Computed values

Q: What does PET-OMat-S (machine-learned potential) give for HgSe7TeZn7 in P3m1 (-2% uniaxial strain parallel to [0001])?
A: The atomic volume is 25.0 Å3/atom.

Task: estimate the PET-OMAD-S+D3(BJ) (machine-learned potential) result for C28H14O6 in P21/c.
Answer: atomic volume 9.6 Å3/atom
In the lab, it shows a volume of 10.24 Å³/atom (diffraction).

Task: estimate the PET-OMat-S (machine-learned potential) result for Hg3Te7Zn4 in R3m (R3m ordered phase, 29% dissimilar pairs).
Answer: atomic volume 32.6 Å3/atom

Q: What does r²SCAN+D3(BJ) give for S2Zr in P63mc (under biaxial strain of -0.5% in the (0001) plane)?
A: The atomic volume is 22.8 Å3/atom.

Task: estimate the MACE-MPA-0 (machine-learned potential) result for CdCsLuSe3 in Cmcm.
Answer: atomic volume 32.0 Å3/atom

Task: estimate the EAM (force field) result for Co5Pd4Ni in P3m1 (+2% uniaxial strain along [1-100]).
Answer: atomic volume 12.9 Å3/atom

Task: estimate the PBEsol result for HfIn5Ir in P4/mmm.
Answer: atomic volume 21.3 Å3/atom

Q: What does MACE-MPA-0 (machine-learned potential) give for Cd7S5SeTe in R3m (under 1.5 GPa)?
A: The atomic volume is 21.8 Å3/atom.

Q: What does PBEsol give for O8SbTi3Zn2 in R-3m (under biaxial strain of +1% in the (10-10) plane)?
A: The atomic volume is 11.5 Å3/atom.

Q: What does r²SCAN-L give for HfSn2 in Cmcm?
A: The atomic volume is 22.8 Å3/atom.

Q: What does LDA give for CuN2 in R-3m?
A: The atomic volume is 8.6 Å3/atom.

Task: estimate the SevenNet-l3i5 (machine-learned potential) result for ordered Cs0.75K0.25F in R3m.
Answer: atomic volume 27.4 Å3/atom